simple cubic Sb: theory against experiment

Volume: calculated: vdW-DF 32.56 Å³/atom; revPBE 30.65 Å³/atom; PBE+D3(BJ) 28.67 Å³/atom; SCAN 29.1 Å³/atom; r2SCAN 29.42 Å³/atom; CHGNet 0.3.0 (machine-learned potential) 30.23 Å³/atom; PBE 30.05 Å³/atom; PBEsol 28.75 Å³/atom; LAK 31.5 Å³/atom; LDA 28.41 Å³/atom; PBE+D3 30.12 Å³/atom; RPBE 30.8 Å³/atom; revPBE+D3 29.44 Å³/atom; BLYP 32.99 Å³/atom | measured: 31.55 Å³/atom (diffraction)
Lattice constant a: calculated: PBEsol 3.063 Å; LDA 3.04 Å; r2SCAN 3.094 Å; PBE+D3(BJ) 3.061 Å; PBE 3.108 Å | measured: 3.16 Å (diffraction)